compound & symmetry & system & experiment & theory & computed smallest valence-to-conduction band gap at the same k-point [eV] \\
\hline
stannite-type Cu2ZnSiTe4 & - & +2.4% biaxial strain parallel to (100), zero out-of-plane strain & unstrained Cu2ZnSiTe4 (stannite, I-42m): band gap 1.47 eV (300 K, direct) & HSE06 hybrid DFT & 1.000 \\
AgPbBr3 & Pm & +2.4% isotropic strain within the (001) plane & - & HSE06 hybrid DFT & 3.391 \\
Ba3Lu4O9 & R3 & - & band gap 5.64 eV (powder, diffuse reflectance) & r²SCAN0 & 6.061 \\
RbCsZnO2 & I4mm & - & - & HSE06 hybrid DFT & 3.371 \\
LaYTa2O8 & P2 & +2.4% isotropic strain within the (001) plane & - & HSE06 hybrid DFT & 5.780 \\
barium hexafluorostannate (BaSnF6) & Fm-3m & -1.6% isotropic strain within the (001) plane & - & DD-r²SCANH+SOC & 12.90 \\
CuPt-ordered InAlP2 & - & -1% isotropic strain within the (0001) plane & Al0.5In0.5P (alloy, F-43m): smallest direct gap 2.61 eV (film, 6e+17 carriers per cm³, p-type cladding layer in laser structure, photoreflectance) & DSH & 2.466 \\
tetragonal barium molybdate & - & - & optical gap 4.47 eV (scheelite, powder, ball-milled 30 min at 850 rpm, crystallite size 27 nm, UV-Vis absorption) & r2SCAN meta-GGA & 4.462 \\